PET-OMAD-S (machine-learned potential) predicts that Zr5Al2C3 (space group No. 166) has a c44 of 84.00 GPa, a Poisson's ratio (Voigt–Reuss–Hill average) of 0.226, a speed of sound (longitudinal, polycrystalline) of 6.468 km/s, a shear sound speed (polycrystalline) of 3.848 km/s and a ΘD (elastic) of 502.0 K. LDA predicts that C6H10F6N2Si (space group No. 13) (at 2 GPa) has a volume of 8.1 Å³ per atom. As measured, C6H10F6N2Si (P2/c) at ambient pressure has a volume of 9.40 Å³/atom (100 K, diffraction). SOGGA gives V5C3P2 (space group R-3m) a volume of 10.3 Å³ per atom. PBEsol predicts that B2 NiTi (space group Pm-3m) has a volume of 13.1 Å³ per atom. When NiTi (P21/m) is measured, the volume is 13.73 Å³/atom (diffraction). HISS predicts that Ni4BiSn2Sb (space group No. 139) has a volume of 17.9 Å³ per atom. BEEF-vdW gives AuGaSeTe (space group P-6m2) a ΔHf of -0.12 eV atom⁻¹. r2SCAN gives Pb2Y2ZnW2O12 (space group No. 148) a cell length a of 5.599 Å, a lattice parameter c of 26.56 Å, a density of 8.410 g/cc, an average nearest-neighbor distance of 2.033 Å, a shortest Pb–neighbor distance in the first coordination shell of 2.522 Å and a largest Pb–ligand distance in the first coordination shell of 2.551 Å. ωB97X gives Cs5AuO2Te (space group P4/mmm) (+1.5% uniaxial strain along [001]) a threshold energy for strong absorption (10 per micrometer) of 7.356 eV, a reflectance at 589 nm of 5.872 %, a RI at 589 nm of 1.640, an extinction coefficient k at 589 nm of 0.000, a RI at 193 nm of 1.899 and an extinction coefficient k at 193 nm of 0.002. HSE06 predicts that Mg3Al3Si2TaO14 (space group No. 150) has a density of 4.192 g/cc, an average nearest-neighbor distance of 1.758 Å, a cell length a of 7.691 Å, a lattice parameter c of 4.755 Å and an average nearest-neighbor distance at the 8-coordinate Mg site of 2.402 Å. rVV10 gives C18H10Cl2O2S2 (space group No. 2) (at 3 GPa) (remark: doubtful) a CBM effective mass of 4.42 m_e. r2SCAN predicts that Ta2W3Co4 (space group P-3m1) has a calculated electronic band gap of 0.00 eV. HSEsol predicts that hexagonal diamond Si (space group No. 194) (-1.2% biaxial strain in the (11-20) plane) has a calculated minimum direct band gap of 1.517 eV. As measured, unstrained Si (phase not stated) has a smallest direct gap of 3.4 eV (4 K).